Compound	Symmetry	System	Functional	Remark	Result	expt.
AlTa3C2 MAX phase	-	-	r2SCAN meta-GGA	-	volume 13.2 Å³ per atom	volume 13.32 Å³/atom (293 K, diffraction)
AgScTe2	P3m1, #156	-	r2SCAN meta-GGA	-	density 5.784 g/cm³; mean distance to the nearest neighbour 2.797 Å; lattice constant a 4.271 Å; lattice constant c 7.416 Å; mean distance from the Te site to its first shell of neighbours 2.903 Å	-
ZrTa5C6	P-3m1	-	DFT (PBEsol)	without LO-TO splitting	highest zone-center phonon frequency 679 cm⁻¹	-
Ga4N2PAs	I-42m, #121	-	r2SCAN+D3(BJ)	-	volume 15.7 Å³ per atom	-
GaInSc2N4	P2/m, #10	-	r2SCAN meta-GGA	-	lowest optical phonon at the zone centre (negative if imaginary) 85.34 cm⁻¹	-
Al3Zn2	R-3m, #166	-	DFT (PBEsol)	-	formation energy 0.01 eV per atom	-
GaAlSrS4	I222, #23	-	optB88-vdW	-	highest zone-centre vibration of the computed cell 458.0 cm⁻¹; energy of mixing from SrAl2S4 and SrGa2S4 in the I422 structure 1.388 meV/atom	-
RhKF6	R-3, #148	at 10 GPa	PBEsol+DMFT	-	largest lasting moment of a d shell in the paramagnet 1.654 μB; largest instantaneous moment of a d shell 2.020 μB	-
beta-Ti4Bi2O11	-	-	CAM-B3LYP	-	calculated smallest direct gap 7.056 eV	-
RbCsHOBr	P1, #1	on the lattice of CsRbHOCl	r2SCAN meta-GGA	-	calculated band gap 3.79 eV	-
SrGe5Te6	C2/m, #12	-	PET-OMat-S (machine-learned potential)	-	lowest optical phonon at the zone centre (negative if imaginary) -86.25 cm⁻¹	-
Co2Sc3Hf	Fmm2, #42	-	HSE06 hybrid DFT	-	formation energy -0.05 eV per atom	-
SnInNaF6	P312, #149	+0.5% biaxial strain in the (0001) plane	r2SCAN meta-GGA	-	energy relative to the unstrained cell 0.119 meV/atom; mean in-plane stress, positive in tension 0.210 GPa	-
Zn2FeMn	Fm-3m, #225	-	r2SCAN meta-GGA	-	net magnetic moment 1.56 μB per atom	-
RbNaS	P4_2/mmc, #131	-	DFT (PBEsol)	without LO-TO splitting	highest zone-center phonon frequency 217 cm⁻¹	-
Zn3HgPb2O6	P3m1, #156	-	r2SCAN meta-GGA	-	formation energy -1.07 eV per atom	-